Computed values

formula; symmetry; case; lab value; theory; result
orthorhombic BaSi2; -; -; BaSi2 (Pnma): smallest direct gap = 1.39 eV (film, 500 nm, 295 K, direct absorption edge from photocurrent spectrum); DFT-PBEsol; calculated Eg^dir 0.717 eV
tetragonal In4AsPSb2; I-4; sheared by +2.25% between the [001] and [110] axes; -; DFT-HSE06; "calculated Eg^dir 0.434 eV; strain energy Es 1.842 meV/atom; σ_shear 0.841 GPa"
HfZr2Se6; P-31c; +2% biaxial strain in the (0001) plane, other dimensions held; -; HSE12s; calculated Eg^dir 1.826 eV
Cs2PbF2Br2Cl2; Fmmm; -; -; LC-ωPBE; calculated Eg^dir 7.771 eV
rhombohedral Pb5Mg3S8; R3m; -; -; DFT-HSE06; calculated Eg^dir 1.891 eV
rhombohedral TiCaCl6; R-3; -; -; DFT-HSE06; "calculated Eg^dir 3.507 eV; VRH shear modulus G 12.18 GPa; Young's modulus (Voigt–Reuss–Hill average) 29.34 GPa; elastic constant C11 29.83 GPa; elastic constant C12 2.66 GPa; elastic constant C13 12.94 GPa"
α-CF4; C2/c; at 1 GPa; -; DD-PBE0; calculated Eg^dir 17.28 eV
triclinic C6H5BrN2; P-1; -; -; HSE06+D3; calculated Eg^dir 3.052 eV
rhombohedral Mg5SSeTe3; R3m; uniaxial [1-100] strain of +2.4%; -; r²SCANh; calculated Eg^dir 2.693 eV
Sn2H2Cl4; P21/c; at 2 GPa; -; DD-RSH-CAM; calculated Eg^dir 5.326 eV
orthorhombic SnI2; Pnma; -; SnI2 (layered 2H-PbI2 type (1T) monolayer, P-3m1): band gap = 2.94 eV (monolayer, film, scanning tunnelling spectroscopy); DFT-r2SCAN; calculated Eg^dir 2.325 eV
rhombohedral BiLaZn2O6; R-3; -; -; GW (G₀W₀@r²SCAN); calculated Eg^dir 3.743 eV
P4S9; P21/c; +1% uniaxial strain along [100]; -; HSE06+D3(BJ); calculated Eg^dir 3.523 eV
monoclinic PbGeBr4; C2/m; -; -; DFT-HSE06; "calculated Eg^dir 3.074 eV; orientationally averaged effective hole mass (harmonic average) 1.078 m₀"
Sn2TiO4; P42/mbc; +1.5% uniaxial strain along [110]; unstrained Sn2TiO4 (P42/mbc): band gap = 1.5 eV (powder, surface photovoltage spectroscopy); DD-RSH-CAM; calculated Eg^dir 2.390 eV
CuPt-ordered Ga2PAs; -; at 0.5 GPa; GaP0.5As0.5 (alloy, F-43m): smallest direct gap = 2.04 eV (polycrystal, 1e+17 carriers per cm³, 300 K, electroreflectance); HSE06@PBE; calculated Eg^dir 1.825 eV